First-principles data

Compound  Space group  System  experimental value  Method  Remark  Result
trigonal Cu4Mg2S3Te3  P3m1, no. 156  -  -  GGA-PBEsol  -  volume 22.4 Å3/atom
Mo2S3Se  P-3m1  P-3m1 order with 20% unlike pairs  -  r²SCAN+rVV10  doubtful: it includes the strain energy of another functional's geometry  total energy with respect to the P3m1-ordered phase 0.819 meV per atom
tetragonal SnGeS4  P-421m, no. 113  -  -  MACE-MPA-0+D3(BJ) (machine-learned potential)  -  softest optical mode frequency at q = 0 (negative if unstable) -80.30 1/cm
B20 NiSi  P213  +1% uniaxial strain along [001]  unstrained NiSi (Pnma): volume = 12.10 Å³/atom (diffraction)  PET-OMat-S (machine-learned potential)  -  volume 11.4 Å3/atom